Calculated properties

Formula & Space group & lab value & Method & Remark & Highest phonon wavenumber at q = 0 (without LO–TO splitting) [cm-1] \\
\hline
VCrFeSi & F$\bar{4}$3m & - & SevenNet-0 (machine-learned potential) & without LO-TO splitting & 260 \\
Ca$_{2}$Mg$_{6}$Y & P6/mmm & - & PET-OMat-S (machine-learned potential) & without LO-TO splitting & 231 \\
GaAl$_{3}$As$_{3}$Sb & P3m1 & - & MACE-MPA-0 (machine-learned potential) & without LO-TO splitting & 351 \\
Ti$_{2}$TaMo$_{6}$ & C2/m & - & GGA-PBEsol & without LO-TO splitting & 269 \\
Sr2TiO3F2 & P4/nmm & - & GGA-PBEsol & without LO-TO splitting & 878 \\
MgLa$_{2}$NbO$_{6}$ & R$\bar{3}$ & - & SevenNet-0 (machine-learned potential) & without LO-TO splitting & 634 \\
Y$_{2}$PtAs$_{2}$ & P6$_{3}$mc & - & GGA-PBEsol & without LO-TO splitting & 223 \\
Nb$_{5}$Te & Cmmm & - & GGA-PBEsol & without LO-TO splitting & 241 \\
Ti$_{5}$NbZn$_{6}$ & Immm & - & r²SCAN & doubtful; without LO-TO splitting & 264 \\
Y3As2Bi & P-3m1 & - & SevenNet-0 (machine-learned potential) & without LO-TO splitting & 182 \\
FeCo4Ni & P3m1 & - & PET-OMat-S (machine-learned potential) & without LO-TO splitting & 274 \\
IrRhZnSn & F$\bar{4}$3m & - & GGA-PBEsol & without LO-TO splitting & 194 \\
Ta$_{3}$AsP$_{2}$ & P$\bar{6}$m2 & - & GGA-PBEsol & without LO-TO splitting & 401 \\
Ti$_{4}$FeZn & P4/mmm & - & MACE-MPA-0 (machine-learned potential) & without LO-TO splitting & 291 \\
Ag$_{4}$Zn & C2/m & - & MACE-MPA-0 (machine-learned potential) & without LO-TO splitting & 143 \\
Al2S2Se & C2/m & - & rVV10 & without LO-TO splitting & 475 \\
Mg2PdGa3 & P63/mmc & - & GGA-PBEsol & without LO-TO splitting & 286 \\
Ca$_{2}$Pd$_{4}$InSn & P$\bar{3}$m1 & - & SevenNet-l3i5 (machine-learned potential) & without LO-TO splitting & 180 \\
Hf$_{2}$Zn$_{3}$ & Cmcm & - & GGA-PBEsol & without LO-TO splitting & 263 \\
Bi$_{2}$Sb$_{4}$SeTe$_{8}$ & Cm & - & PET-OMat-S+D3(BJ) (machine-learned potential) & without LO-TO splitting & 161 \\
Cd4ZnSe2Te3 & Imm2 & - & MACE-MPA-0 (machine-learned potential) & without LO-TO splitting & 177 \\
In$_{5}$P$_{2}$As$_{2}$Sb & Cm & - & MACE-MPA-0 (machine-learned potential) & without LO-TO splitting & 309 \\
MgIr$_{2}$Sn$_{2}$ & P$\bar{3}$m1 & - & GGA-PBEsol & without LO-TO splitting & 301 \\
ZnV$_{2}$O$_{6}$ & Amm2 & ZnV2O6 (C2/m): highest zone-centre phonon 914 cm⁻¹ (powder, Raman) & GGA-PBEsol & without LO-TO splitting & 1063 \\